Simulation summary

| Compound | Symmetry | System | observed | Method | Remark | Result |
|---|---|---|---|---|---|---|
| hcp Rh | P63/mmc | - | Rh (Fm-3m): Poisson's ratio = 0.26 (polycrystal, 295 K), transverse speed of sound = 3.64 km/s; Rh (fcc, Fm-3m): longitudinal speed of sound = 6190 m/s, or 6.19 km/s (293 K), Debye temperature = 480 K | PET-OMAD-S (machine-learned potential) | - | elastic constant C44 104.2 GPa; Poisson's ratio (Hill average) 0.306; longitudinal speed of sound in a polycrystal 6.140 km/s; transverse speed of sound in a polycrystal 3.244 km/s; elastic Debye temperature 453.7 K |
| Cr3Ta4 | P6/mmm | +2.4% uniaxial strain along [0001] | - | r²SCAN | - | density of states within about 0.2 eV of the Fermi level 0.720 states/eV per atom; energy relative to the unstrained cell 8.837 meV/atom; uniaxial stress, positive in tension 7.564 GPa |
| CuSbSn | F-43m | - | - | LDA | - | volume 21.8 Å³/atom |
| Nb3Ta2TiN6 | P3m1 | - | - | r²SCAN | - | calculated band gap 0.00 eV |
| Hf3TiO8 | C2/m | -0.8% biaxial strain in the (001) plane | - | r²SCAN | - | calculated smallest direct gap 3.014 eV |
| MgZn2SSe2 | Cm | - | - | r²SCAN | - | density 4.202 g/cm³; mean distance to the nearest neighbour 2.401 Å; lattice constant a 13.30 Å; lattice constant b 3.994 Å; lattice constant c 5.667 Å; β of the conventional cell 115.0 ° |
| GaPbTlF6 | P3 | - | - | HSE | - | calculated band gap 5.66 eV |
| Cu3Si | I4/mmm | - | - | GGA-PBEsol | - | density of states within about 0.2 eV of the Fermi level 0.229 states/eV per atom; mean Fermi velocity 8.888 10⁵ m/s; Drude plasma energy (mean over directions) 7.114 eV; Drude plasma energy (in the basal plane) 7.459 eV; Drude plasma energy (along c) 6.366 eV; resistivity times mean free path, ρλ (mean over directions) 9.348 10⁻¹⁶ Ω m² |
| PdK2S2 | Immm | - | - | GGA-PBEsol | - | calculated band gap 1.04 eV |
| rock-salt CdSe | - | - | CdSe (P63mc): band gap = 1.8 eV (0 K) | HSE | doubtful | calculated smallest direct gap 1.807 eV |
| SnZnAl2N4 | Pm | on the lattice of Sc2ZnSnN4 | - | WC | - | calculated smallest direct gap 0.501 eV |
| YVO4 | I41/amd | - | volume = 13.28 Å³/atom (diffraction) | r²SCAN | - | volume 13.3 Å³/atom |